Computed values

Calculations on (NH4)2CuF4·2H2O (space group No. 15) with r²SCAN+rVV10 shifted to the HSE06 gap yield a refractive index at 589 nm (at 13° from a) of 1.42, a refractive index at 589 nm (along b) of 1.46 and a refractive index at 589 nm (at 30° from c) of 1.46. With r²SCAN+rVV10 shifted to the HSE06 gap, we obtain for C16H12CdN6S4 (space group No. 14) a refractive index at 589 nm (at 40° from c) of 1.96, a refractive index at 589 nm (along b) of 1.97 and a refractive index at 589 nm (at 48° from a) of 2.38. Calculations on AuAsO2 (space group No. 5) with r²SCAN+rVV10 shifted to the HSE06 gap yield a refractive index at 589 nm (along b) of 2.08, a refractive index at 589 nm (nearly perpendicular to the bc plane) of 2.38 and a refractive index at 589 nm (at 6° from c) of 3.08. Experiment gives PbClF (P4/nmm) a refractive index of 2.145 (at 589 nm, in the basal plane) and a refractive index of 2.006 (at 589 nm, along c). Calculations on PbClF (space group No. 62) with r²SCAN shifted to the HSE06 gap yield a refractive index at 589 nm (along a) of 2.10, a refractive index at 589 nm (along b) of 2.11 and a refractive index at 589 nm (along c) of 2.08. Calculations on Ag2SbO4 (space group P4122) with r²SCAN shifted to the HSE06 gap yield a refractive index at 589 nm (across c) of 2.16 and a refractive index at 589 nm (along c) of 4.18. Calculations on C24H40FeN2O4 (space group No. 2) with r²SCAN+rVV10 shifted to the HSE06 gap yield a refractive index at 589 nm (at 47° from c) of 1.63, a refractive index at 589 nm (at 35° from b) of 1.63 and a refractive index at 589 nm (at 46° from a) of 1.67. With r²SCAN shifted to the HSE06 gap+SOC, we obtain for LiPbYF6 (space group No. 163) a refractive index at 589 nm (across c) of 1.60 and a refractive index at 589 nm (along c) of 1.59. With r²SCAN shifted to the HSE06 gap, we obtain for K2Sr2NpO6 (space group C2/m) a refractive index at 589 nm (perpendicular to the ab plane) of 1.72, a refractive index at 589 nm (along a) of 1.79 and a refractive index at 589 nm (along b) of 1.81. With r²SCAN shifted to the HSE06 gap, we obtain for BaAlF5 (space group P212121) a refractive index at 589 nm (along a) of 1.48, a refractive index at 589 nm (along b) of 1.48 and a refractive index at 589 nm (along c) of 1.49. Calculations on K4Np3S8 (space group No. 166) with r²SCAN+rVV10 shifted to the HSE06 gap yield a refractive index at 589 nm (across c) of 2.31 and a refractive index at 589 nm (along c) of 2.06. Calculations on CH3CeO7S (space group No. 76) with r²SCAN+U shifted to the HSE06 gap yield a refractive index at 589 nm (across c) of 1.63 and a refractive index at 589 nm (along c) of 1.61. Calculations on C16H17ClO2Sn (space group No. 9) with r²SCAN+rVV10 shifted to the HSE06 gap yield a refractive index at 589 nm (at 18° from c) of 1.73, a refractive index at 589 nm (along b) of 1.76 and a refractive index at 589 nm (at 23° from a) of 1.79. With r²SCAN+rVV10 shifted to the HSE06 gap, we obtain for C12H6N4O2Zn (space group Pc) a refractive index at 589 nm (at 48° from a) of 1.58, a refractive index at 589 nm (at 38° from c) of 2.06 and a refractive index at 589 nm (along b) of 2.37. Calculations on KCeI4 (space group No. 12) with r²SCAN+rVV10 shifted to the HSE06 gap yield a refractive index at 589 nm (at 24° from a) of 1.80, a refractive index at 589 nm (along b) of 1.83 and a refractive index at 589 nm (at 36° from c) of 1.86. Calculations on Mo2O3 (space group R-3c) with r²SCAN+U shifted to the HSE06 gap yield a refractive index at 589 nm (across c) of 2.67 and a refractive index at 589 nm (along c) of 2.72. With r²SCAN+rVV10 shifted to the HSE06 gap, we obtain for Te2SO7 (space group No. 31) a refractive index at 589 nm (along a) of 2.00, a refractive index at 589 nm (along b) of 2.03 and a refractive index at 589 nm (along c) of 1.99.